| compound | symmetry | case | expt. | theory | average volume per atom [Å³ per atom] |
|---|---|---|---|---|---|
| tetragonal Fe2 Mn9 Pt1 | P4/mmm, #123 | - | - | MACE-MPA-0 (machine-learned potential) | 11.8 |
| BiInO3 | Pnma | +2% biaxial strain in the (001) plane | unstrained BiInO3 (Pnma): volume 13.99 Å³/atom (diffraction) | PBE | 14.5 |
| tetragonal Cl2 Cu1 Li1 | P4/mmm, #123 | - | - | PBE | 17.0 |
| tetragonal C1 Hf4 N2 | I-4m2, #119 | uniaxial strain ∥ [110]: -2.25% | - | r²SCAN | 13.4 |
| monoclinic Cu1 Fe2 Ni1 | Cm, #8 | - | - | PET-OMat-S (machine-learned potential) | 11.5 |
| rhombohedral N3 Nb2 Ta1 | R32, #155 | - | - | r²SCAN | 10.8 |
| tetragonal O4 V1 Y1 | I41/amd, #141 | uniaxial strain ∥ [110]: +3% | unstrained O4 V1 Y1 (I41/amd): volume 13.28 Å³/atom (diffraction) | MACE-MPA-0 (machine-learned potential) | 14.0 |
| HfWO5 | I4mm | at 3 GPa | - | CHGNet 0.3.0 (machine-learned potential) | 18.9 |
| InAl3O6 | Cm | -0.8% biaxial strain in the (001) plane | - | SevenNet-l3i5 (machine-learned potential) | 10.3 |
| orthorhombic B2 Fe1 Mo1 W1 | Cmmm, #65 | - | - | PBEsol | 10.3 |
| cubic perovskite BaNbO3 | Pm-3m, #221 | - | volume 13.18 Å³/atom (diffraction) | PBE | 14.0 |
| 24R-ZnS | - | +1.5% (11-20) biaxial strain | unstrained ZnS (8-layer polytype, P63mc): volume 19.71 Å³/atom (diffraction) | PET-OMat-S (machine-learned potential) | 20.6 |